{"compound": "BaIr₄B₄", "space_group": "I4/m, #87", "system": "spin-unpolarized", "method": "DFT (r2SCAN)", "calculated bandgap [eV]": 0.00}
{"compound": "ScMgNi₂", "space_group": "Fm3̄m, #225", "method": "DFT (r2SCAN)", "calculated bandgap [eV]": 0.00}
{"compound": "Cs₂NbHO₃", "space_group": "Cm, #8", "method": "hybrid DFT (HSE06)", "calculated bandgap [eV]": 3.89}
{"compound": "NaAgCl₂", "space_group": "R3̄m, #166", "method": "hybrid DFT (HSE06)", "calculated bandgap [eV]": 4.10}
{"compound": "CuSe₂Br", "space_group": "P2₁/c, #14", "method": "HSE06+D3", "calculated bandgap [eV]": 1.95}
{"compound": "SrCaPb", "space_group": "Pnma, #62", "method": "hybrid DFT (HSE06)", "calculated bandgap [eV]": 0.65}
{"compound": "Rb₂NiP₂", "space_group": "Pnma, #62", "method": "hybrid DFT (HSE06)", "calculated bandgap [eV]": 1.99}
{"compound": "Mg₃SbAs", "space_group": "P6₃mc, #186", "method": "HSE06+D3", "calculated bandgap [eV]": 2.05}
{"compound": "MgZr2H6", "space_group": "R-3m", "method": "DFT (r2SCAN)", "calculated bandgap [eV]": 0.00}
{"compound": "CaGe₂F₆", "space_group": "Fdd2, #43", "method": "DFT-PBE", "calculated bandgap [eV]": 4.98}
{"compound": "KReN₂", "space_group": "P6₃/mmc, #194", "method": "r2SCAN+rVV10", "calculated bandgap [eV]": 0.00}
{"compound": "orthorhombic Ga2Se3", "space_group": "Imm2", "method": "hybrid DFT (HSE06)", "calculated bandgap [eV]": 1.60, "experiment": "Ga2Se3 (β, Cc): band gap 2.04 eV (77 K, indirect, electroabsorption)"}
{"compound": "OsBe₃B₂", "space_group": "Imm2, #44", "method": "DFT (r2SCAN)", "calculated bandgap [eV]": 1.04}
{"compound": "AgCuBr₄", "space_group": "C2/c, #15", "method": "hybrid DFT (HSE06)", "calculated bandgap [eV]": 0.00}
{"compound": "RbTl₃PbTe₃", "space_group": "C2/m, #12", "method": "hybrid DFT (HSE06)", "calculated bandgap [eV]": 1.04}
{"compound": "LiPbF3", "space_group": "P63", "method": "hybrid DFT (HSE06)", "calculated bandgap [eV]": 6.41}
{"compound": "ordered Na₀.₅Li₀.₅GaS₂", "space_group": "I4̄, #82", "method": "r2SCAN+rVV10", "calculated bandgap [eV]": 3.46}
{"compound": "K₂LiMnF₆", "space_group": "C2/m, #12", "method": "r2SCAN+U", "calculated bandgap [eV]": 1.40}
{"compound": "ordered Ta₁.₅Nb₀.₅S", "space_group": "P4mm, #99", "method": "r2SCAN+rVV10", "calculated bandgap [eV]": 0.00}
{"compound": "holmium oxide hydroxide (HoO(OH))", "space_group": "Pmn2₁, #31", "method": "hybrid DFT (HSE06)", "remark": "4f levels left out", "calculated bandgap [eV]": 6.57}
{"compound": "ordered CuBr₀.₅Cl₀.₅", "space_group": "P4̄m2, #115", "method": "hybrid DFT (HSE06)", "calculated bandgap [eV]": 2.32}
{"compound": "HoMg₂Au₄", "space_group": "I4/mmm, #139", "method": "vdW-DF3-opt2", "remark": "4f levels left out", "calculated bandgap [eV]": 0.00}
{"compound": "TlTaS3", "space_group": "Pnma", "method": "hybrid DFT (HSE06)", "calculated bandgap [eV]": 0.92, "experiment": "optical gap 0.78 eV (at an unstated temperature)"}
{"compound": "Sr₃N₂(CN₂)₂", "space_group": "P1̄, #2", "method": "DFT (r2SCAN)", "calculated bandgap [eV]": 1.35}